Calculated properties

According to CHGNet 0.3.0 (machine-learned potential), Ruddlesden–Popper Sr3V2O7 (at 1.5 GPa) has a volume of 12.8 Å^3/atom.

At the DFT-PBEsol level, MgZn5 (P-62m, No. 189) shows a volume of 15.2 Å^3/atom.

According to r2SCAN+D3(BJ), C17H15NO4 (P1) (at 4.5 GPa) has a volume of 7.8 Å^3/atom. In the lab, C17H15NO4 (P1) at ambient pressure shows a volume of 10.02 Å³/atom (293 K, diffraction).

According to DFT-PBEsol, Co4PdNi (Cm, No. 8) has a volume of 11.2 Å^3/atom.

According to DFT-PBEsol, Lu2Hf2O7 (C2/m, No. 12) has a volume of 15.5 Å^3/atom.

At the DFT-PBEsol level, Sr2V2O5 (Pmmm, No. 47) shows a volume of 12.3 Å^3/atom.

At the DFT-r2SCAN level, HfFe4Ag (F-43m, No. 216) shows a volume of 14.1 Å^3/atom.

At the vdW-DF-cx level, GaSb2Se (R3m, No. 160) shows a volume of 26.8 Å^3/atom.